[r2SCAN+rVV10] 2H beta-gallium selenide: formation energy = -0.68 eV per atom [measured: GaSe (phase not stated): formation enthalpy -38 kcal/mol (298 K)]
[r²SCAN] NaP [P212121]: volume = 21.3 Å³ per atom [measured: volume 21.60 Å³/atom (diffraction)]